DFT results

Calculations on the point defect Fᵢ in Rb₂PdF₆ (space group Fm3̄m) (optimal growth conditions for forming the defect) with r2SCAN with HSE06 band edges yield a midgap formation energy of 1.89 eV.

In experiments on GeSe (orthorhombic layered, Pnma), the ionisation energy is 5.48 eV (XPS). With r2SCAN+rVV10, we obtain for alpha-GeSe(001) (space group Pnma) (Ge termination above Se, from the bulk band edges) an ionisation energy of 4.76 eV.

With r2SCAN+U, we obtain for the (10-14) surface of rhodochrosite (MnCO3) (space group R-3c) (ending in O over MnCO) a m_loc of the uppermost Mn sites of 4.20 μ_B.

Calculations on spinel Dy₂CdS₄(111) (half a plane of Dy termination above Cd) with r2SCAN+rVV10 yield an out-of-plane displacement of outer dysprosium atoms (positive away from the slab centre) of -0.31 Å.

Experiment gives BiNbO4 (phase not stated) a density of 7.297 g/cm³ (from XRD lattice parameters). Calculations on BiNbO₄ (space group Cmc2₁) with DFT (r2SCAN) yield a convex hull distance ΔE_hull of 25 meV per atom, a cohesive energy of the solid of 5.63 eV per atom, a mass density of 7.28 g cm⁻³ and a ΔE_f with SOC of -2.197 eV per atom.

With hybrid DFT (HSE06), we obtain for the Mg_{Zn}-N_{O} associate in InGaZnO₄ (space group P2/m) (ordered alloy phase) a spin magnetic moment in the 0 charge state of 1 μ_B and a spin magnetic moment in the -1 charge state of 0 μ_B.

Calculations on HfRuIrGa(111) (space group F4̄3m) (Ga termination above Ir) with DFT (r2SCAN) yield a work function of 5.22 eV.

With DFT (r2SCAN), we obtain for a neutral Ni vacancy in TaNi2 (space group I4/mmm) (Ni-rich) a formation energy E_f of 1.93 eV.

Calculations on the (11-1) surface of Ca2Ir2Ge (space group C2/c) (ending in Ca over Ge) with DFT (r2SCAN) yield an out-of-plane displacement of outer calcium atoms (positive away from the slab centre) of -0.04 Å.

Calculations on the (100) surface of Sr2FeSbO6 (space group I4/m) (ending in 2 O over Sr2FeSbO2) with r2SCAN+U yield an out-of-plane displacement of outer oxygen atoms (positive away from the slab centre) of -0.12 Å.

Calculations on the point defect v_{Na} in KNaNdTaO₅ (space group P4/nmm) (optimal growth conditions for forming the defect) with r2SCAN with HSE06 band edges yield an E_form at the VBM (q = +3) of 0.19 eV, an E_form at the VBM (q = +2) of 0.67 eV, an E_form at the VBM (q = 0) of 1.95 eV and an E_form at the VBM (q = -1) of 3.12 eV.

Calculations on magnesium dissolved at low concentration in awaruite (FeNi₃) with DFT (r2SCAN) (remark: it replaces Fe; with a chemical potential of -0.51 eV for the replaced atom) yield an enthalpy of dissolution of the solute from its elemental form of -0.30 eV.

Calculations on a random alloy of Fe0.5In0.5PO4 (space group Cmcm) with r2SCAN+U yield an average magnitude of the local Fe spin moment (atomic spheres) of 4.00 μ_B.

With hybrid DFT (HSE06), we obtain for the point defect Seᵢ in Cd₂OSe (space group I4̄2d) (remark: further charges may be stable) a charge-state transition level (2+/4+) referenced to the VBM of 0.04 eV, a charge-state transition level (2+/4+) under the CBM of 0.79 eV, a charge-state transition level (0/2+) referenced to the VBM of 0.63 eV and a charge-state transition level (0/2+) under the CBM of 0.21 eV.

Calculations on MgZnO₂ (space group Pmc2₁) with DFT (r2SCAN) yield a convex hull distance ΔE_hull of 51 meV per atom, a cohesive energy of the solid of 4.47 eV per atom and a mass density of 4.28 g cm⁻³.

Calculations on cubic In₂Ge₂O₇(110) (half a plane of O termination above half a plane of InGe, half a plane of O and InGeO₃, from the bulk band edges) with DFT (r2SCAN) yield a CBM depth below vacuum of 5.08 eV.

With r2SCAN with HSE06 band edges, we obtain for the point defect Fe_{Zr} in orthorhombic CaZrO₃ a N_unpaired (q = +2) of 4, a N_unpaired (q = +1) of 3, a N_unpaired (q = 0) of 4, a N_unpaired (q = -1) of 5 and a N_unpaired (q = -2) of 4.

With r2SCAN+rVV10 with HSE06 band edges, we obtain for Cd vacancy in CdAlSbTe (space group R3m) (remark: further charges may be stable) a charge-state transition level (2-/-) referenced to the VBM of 0.80 eV and a charge-state transition level (2-/-) under the CBM of 0.98 eV.

With r2SCAN with HSE06 band edges, we obtain for MgCuAs (space group P4/nmm) a p-type Fermi-level pinning energy relative to the valence band maximum of -1.11 eV and a depth of the n-type pinning level below E_C of 0.48 eV.

Calculations on delafossite CuInO₂(011̄5) (space group R3̄m) (half a plane of InO₂ termination above Cu) with DFT (r2SCAN) yield an E_surf of 1.20 J m-2.

Calculations on the point defect Li_{Ca} in orthorhombic CaH₂ with DD-RSH-CAM yield a charge-state transition level (-/+) referenced to the VBM of 2.23 eV and a charge-state transition level (-/+) under the CBM of 2.79 eV.

Calculations on the (001) surface of Cu2(PO4)F (space group C2/c) (ending in half a plane of Cu over OF, 2 O, Cu, O, P, P, O, Cu, 2 O, OF and 2 Cu, from the bulk band edges) with hybrid DFT (HSE06) yield an ionisation energy of 8.26 eV.

With r2SCAN+rVV10 with HSE06 band edges, we obtain for the point defect Li_{Cd} in CdZnTe₂ (space group P3m1) a charge-state transition level (-/0) referenced to the VBM of 0.08 eV and a charge-state transition level (-/0) under the CBM of 1.61 eV.

With DFT (r2SCAN), we obtain for copper dissolved at low concentration in ZrTi₃N₄ (space group Pm3̄m) (remark: it replaces Ti; with a chemical potential of -2.86 eV for the replaced atom) an enthalpy of dissolution of the solute from its elemental form of 1.21 eV.

Calculations on the point defect N_{P} in Ba₃SnP₃ (space group P2₁/c) (at (0.34, 0.03, 0.08) on a 4e lattice site) with r2SCAN+rVV10 with HSE06 band edges (remark: further charges may be stable) yield a PL FWHM (300 K, hole capture, initial charge -2) of 0.35 eV.

Calculations on Pt₂GaSn(001) (space group P2₁/m) (Ga termination above 2 Pt) with DFT (r2SCAN) yield a work function of 4.59 eV.

Calculations on Zn₄TeSe₃ (space group R3m) with r2SCAN+rVV10 yield a mean atomic volume of 23.8 Å3/atom.

Calculations on BaRh₂B₂(101) (space group I4/mmm) (B termination above Rh) with DFT (r2SCAN) yield an out-of-plane displacement of outer boron atoms (positive away from the slab centre) of -0.13 Å.

With DFT (r2SCAN), we obtain for a random alloy of Ti0.5Cr0.5Rh3 (space group Pm-3m) a mixing energy of 15.2 meV per atom, a regular-solution interaction parameter of 0.243 eV per shared site, a spin magnetisation per atom of 0.00 Bohr magnetons per atom, a mass density of 10.81 g cm⁻³ and a unit-cell volume increase over the Vegard value of 0.2 %.

With hybrid DFT (HSE06), we obtain for KYGeS₄(104̄) (space group P2₁) (K (out of K₂Y₂) termination above S, half a plane of K₂Y₂, Ge, 3 S, S, 3 S, Ge, KY₂ (out of K₂Y₂) and Ge, from the bulk band edges) an ionisation energy of 4.60 eV.

With hybrid DFT (HSE06), we obtain for AgRu(SO₄)₂(001) (space group C2/m) (half a plane of Ag termination above O, from the bulk band edges) an ionisation energy of 6.00 eV.

Calculations on Bi₄In₂S₉(0001) (space group P3̄c1) (Bi termination above 3 S and Bi, from the bulk band edges) with hybrid DFT (HSE06) yield an ionisation energy of 4.92 eV.